Calculated properties

MACE-MPA-0 (machine-learned potential) run on CrB-type VB finished: volume per atom = 9.2 Å³/atom; vs measured: volume 9.43 Å³/atom (diffraction)
GGA-PBEsol run on SnCuNi (P3m1) finished: volume per atom = 15.3 Å³/atom
GGA-PBEsol run on Al2InAsSb2 (I-4m2) finished: volume per atom = 28.6 Å³/atom
PET-OMat-S (machine-learned potential) run on Y2C (R-3m), +1.5% (0001) biaxial strain finished: volume per atom = 23.4 Å³/atom; vs measured: unstrained Y2C (R-3m): volume 22.71 Å³/atom (diffraction)
r2SCAN+D3(BJ) run on brucite MgH2O2 (P-3m1) finished: volume per atom = 7.7 Å³/atom; vs measured: volume 8.15 Å³/atom (diffraction)
r2SCAN+D4 run on Zn2CaSb2 (P-3m1), -1.5% (0001) biaxial strain finished: volume per atom = 24.6 Å³/atom; vs measured: unstrained Zn2CaSb2 (P-3m1): volume 25.50 Å³/atom (diffraction)
LDA run on Li5Ba (P6/mmm) finished: volume per atom = 26.6 Å³/atom
r²SCAN run on rock-salt LaSb (Fm-3m) finished: volume per atom = 35.3 Å³/atom; vs measured: volume 34.35 Å³/atom (diffraction)
SevenNet-0 (machine-learned potential) run on Cu2TaTi (P-6m2) finished: volume per atom = 15.3 Å³/atom
GGA-PBE run on NiHfGe (F-43m), -1.2% (001) biaxial strain finished: volume per atom = 16.5 Å³/atom
PET-OMat-S+D3(BJ) (machine-learned potential) run on cubic BAs (F-43m), -1.5% (001) biaxial strain finished: volume per atom = 13.3 Å³/atom; vs measured: unstrained BAs (F-43m): volume 13.63 Å³/atom (diffraction)
AM05 run on B2 YMg, uniaxial strain ∥ [110]: +1.6% finished: volume per atom = 26.9 Å³/atom; vs measured: unstrained YMg (Pm-3m): volume 27.20 Å³/atom (diffraction)